Q: What does GGA-PBEsol give for a (100) film of TiHfSi2 (thickness t ≈ 7 Å (ordered-cell indices))?
A: The unit cell dimension a is 5.098 angstrom, the cell length b is 6.641 angstrom, the average nearest-neighbour interatomic distance is 2.479 angstrom and the separation of the outermost nuclei along the surface normal is 5.709 angstrom.

Task: estimate the r²SCAN result for the GeSi3C3Sn (11-20) surface in P3m1, trigonal (film thickness 6.7 Å).
Answer: surface formation energy 0.99 J m-2

Q: What does MACE-MPA-0 (machine-learned potential) give for neutral Vac_Si (site 2 of 5) in SnCSi14 in P-42m, tetragonal (supercell size: 32 atoms, reference: pure elements)?
A: The ΔEf is 2.14 eV.

Q: What does GGA-PBE give for AgBiO2 in Pmc21?
A: The transverse wave speed cT in a polycrystalline solid is 1.203 km s⁻¹ and the ΘD (elastic) is 157.6 K.

Task: estimate the r2SCAN+rVV10 result for Li substituting for Co in CoNiGe2 in Pmc21 (25% Li).
Answer: density of states within about 0.4 eV of the Fermi energy 0.347 states/eV per atom

Task: estimate the rev-vdW-DF2 result for the Ti3Zr (0001) surface in P63/mmc, hexagonal (film thickness 9.4 Å).
Answer: density of states within about 0.2 eV of the Fermi energy 1.591 states/eV per atom

Task: estimate the r²SCAN result for Cl_S (site 4 of 4) in TiHfS4 in Pc, monoclinic (1 out of 16).
Answer: total spin magnetic moment of the cell 1 μ_B and max. atomic spin moment ms 0.742 μ_B

Task: estimate the GGA-PBEsol result for HgCd4ZnS6 in Pm, monoclinic.
Answer: calculated electronic band gap 0.73 eV

Task: estimate the HSE06@PBE result for the Sn2GeSeTe2 (11-20) surface in P3m1, trigonal (film thickness 6.4 Å).
Answer: calculated smallest direct gap 1.212 eV

Q: What does PBE+D3(BJ) give for neutral Vac_Se (site 2 of 2) in Sr2SeS in P4/nmm, tetragonal (supercell size: 32 atoms, reference: pure elements) (remark: doubtful: it includes the strain energy of another functional's geometry)?
A: The ΔEf is 5.41 eV.

Task: estimate the r²SCAN result for RhGe in Pnma.
Answer: unit cell dimension a 5.654 angstrom, cell length b 3.331 angstrom and unit-cell edge length c 6.417 angstrom
Experiment gives it a = 5.7, b = 3.25, c = 6.48 Å (diffraction, on the paper's own axes).

Task: estimate the GGA-PBEsol result for Ge substituting for P in Li2GaPTe in P4/mmm (1 in 5) (remark: doubtful).
Answer: substitutional energy 1.05 eV